* trigonal Ti₃C (P3̄m1, no. 164), (101̄3) surface: DFT-r2SCAN work function Φ 3.98 eV
* orthorhombic BeRuDyB (P2₁2₁2₁, no. 19), neutral vacancy on the dysprosium sublattice, Dy-rich: DFT-r2SCAN E_form 4.28 eV
* δ3-MoN: DFT-r2SCAN mean atomic volume 10.0 Å³/atom; vs expt.: volume 10.01 Å³/atom (diffraction)
* trigonal ReTi₂ (P3̄m1, no. 164), (011̄1) surface: DFT-r2SCAN work function Φ 4.52 eV
* orthorhombic PdBa₂O₃ (Immm, no. 71): DFT-r2SCAN E_form -2.20 eV/atom
* orthorhombic V₂BaO₆ (Pmc2₁, no. 26), neutral vacancy on the vanadium sublattice, V-rich: DFT-r2SCAN E_form 10.69 eV
* trigonal Zr₄Hf₄RbCsN₁₀ (P3̄m1, no. 164): DFT-r2SCAN E_form -1.68 eV/atom
* triclinic Be₄Si₄SbAs₇ (P1, no. 1): DFT-r2SCAN total magnetic moment per atom 0.00 μB per atom